Q: What does vdW-DF2 give for VMoSi₃Ge (Cm) (+1.5% biaxial strain in the (100) plane)?
A: The calculated band gap is 0.0 eV.

Task: estimate the r2SCAN result for Ag2Al2SeS3 (C2).
Answer: volume 22 Å³/atom

Task: estimate the PBEsol result for ZrRuIrSi₂ (I-4m2).
Answer: energy of formation -0.9 eV/atom

Q: What does PBEsol give for PtNiCoAl3 (P4mm)?
A: The energy of formation is -0.7 eV/atom.

Q: What does r2SCAN give for V₃Re (P4/mmm)?
A: The energy of formation is -0.3 eV/atom.

Task: estimate the optPBE-vdW result for Zr₃HfCu₂ (P4/mmm).
Answer: energy of formation -0.1 eV/atom

Task: estimate the r2SCAN+D3(BJ) result for beta-gallium monosulfide (P6₃/mmc) (+1.2% shear strain between [1-100] and [0001]).
Answer: energy relative to the unstrained cell 0.093 meV/atom and shear stress 0.114 GPa

Task: estimate the DD-r2SCANH result for YGaAl2N4 (Pmm2) (on the lattice of ScGaAl2N4).
Answer: calculated band gap 3.4 eV

Measurements on unstrained Li2CdSnS4 (orthorhombic, Pmn21) find a band gap of 3.26 eV.
Task: estimate the PBEsol result for Li₂CdSnS₄ (I-42m) (+1.5% biaxial strain in the (001) plane).
Answer: calculated band gap 1.8 eV

Experimentally, SiO2 (P3221) has a volume of 12.56 Å³/atom (diffraction).
Task: estimate the HSE06 result for β-cristobalite SiO2 (I-42d).
Answer: volume 15 Å³/atom

Task: estimate the PET-OMat-S (machine-learned potential) result for Co₃Rh (Pm-3m) (remark: without LO-TO splitting).
Answer: top optical phonon 220 cm-1

Task: estimate the EV93 result for cadmium nitride (P-3m1) (on the lattice of Ca3N2).
Answer: density of states within about 0.2 eV of the Fermi level 0.110 states/eV per atom

Task: estimate the SCAN+rVV10 result for Ta₃Se₂ (I4/mmm).
Answer: density of states within about 0.2 eV of the Fermi level 0.372 states/eV per atom

Task: estimate the HSE06+D3(BJ) result for InGaTe₃ (Cmc2₁).
Answer: calculated band gap 0.9 eV

Task: estimate the PET-OMat-S (machine-learned potential) result for Pr2Fe3CuB4 (C222) (remark: without LO-TO splitting).
Answer: top optical phonon 617 cm-1

In experiments on Se (P3121) at ambient pressure, the band gap is 1.86 eV.
Q: What does r2SCAN+D3(BJ) give for elemental selenium (C2/m) (at 2 GPa) (remark: doubtful: the gap is so narrow that the bands may be crossed or inverted)?
A: The calculated band gap is 0.1 eV.

Task: estimate the MS2 result for BaSnS3 (R-3c) (remark: doubtful: it includes the strain energy of another functional's geometry).
Answer: energy of formation -1.2 eV/atom

Task: estimate the MGGAC result for Rb5ClI4 (Immm).
Answer: hole mass (harmonic mean over directions) 1.683 m_e

Task: estimate the r2SCAN result for Pb₂C (I-4m2).
Answer: volume 25 Å³/atom

Task: estimate the MS2 result for V₂ZnCu (P4mm).
Answer: density of states within about 0.2 eV of the Fermi level 0.933 states/eV per atom and mean Fermi velocity 3.368 10⁵ m/s

Q: What does HSE06 give for HgMg₃TeSe₃ (Amm2) (remark: doubtful: it includes the strain energy of another functional's geometry)?
A: The energy of mixing from HgMg3Te4 and HgMg3Se4 in the Amm2 structure is 1.272 meV/atom.

Task: estimate the HSE06 result for AgNiIn₂Bi₂ (F222).
Answer: energy of formation 0.1 eV/atom

Task: estimate the r2SCAN result for CaSc₂ZrO₆ (R3) (at 7.5 GPa) (remark: without LO-TO splitting).
Answer: top optical phonon 697 cm-1

Task: estimate the rVV10 result for ZrSnBr8 (P2).
Answer: energy of formation -1.3 eV/atom

Q: What does MVS give for Y₂SSe₂ (Immm) (-1.5% biaxial strain in the (100) plane)?
A: The calculated smallest direct gap is 2.183 eV.

Task: estimate the BEEF-vdW result for XA-type Fe₂CoSi.
Answer: lowest optical phonon at the zone centre (negative if imaginary) 255.7 cm⁻¹

Task: estimate the PBEsol result for Al₃Au₄Sn (Im-3m).
Answer: energy of formation -0.1 eV/atom

Q: What does SCAN+rVV10 give for Mg₂ZnS₃ (P-3m1)?
A: The volume is 17 Å³/atom.

Task: estimate the r2SCAN result for TiV₅Al₂C₄ (P3m1).
Answer: calculated band gap 0.0 eV

Task: estimate the r2SCAN result for Pb₅Se₃Te₂ (Immm) (at 2 GPa).
Answer: lattice constant a 4.411 Å, lattice constant b 6.257 Å, lattice constant c 22.04 Å, density 8.342 g/cm³, mean distance to the nearest neighbour 3.078 Å and shortest distance from Se to its first shell of neighbours 3.036 Å

Q: What does ωB97X give for Ge2SeS (Cm) (remark: doubtful: it includes the strain energy of another functional's geometry)?
A: The energy of mixing from GeSe and GeS in the R-3m structure is 1.599 meV/atom.

Q: What does PBEsol give for Cs2ThCl4IBr (Cm) (remark: doubtful)?
A: The hole mass (harmonic mean over directions) is 4.583 m_e.